Computed values

| compound | symmetry | theory | estimated ΔE_Stokes(Ce³⁺) [eV] | estimated bandwidth of each component of the Ce³⁺ emission doublet at room temperature [meV] |
|---|---|---|---|---|
| β-lutetium orthoborate | - | an estimate of Ce³⁺'s light (PBEsol ΔSCF and a learned potential's force constants) | 0.13 | 159 |
| LiLuO2 | I41/amd | an estimate of Ce³⁺'s light (PBEsol ΔSCF and a learned potential's force constants) | 0.39 | 256 |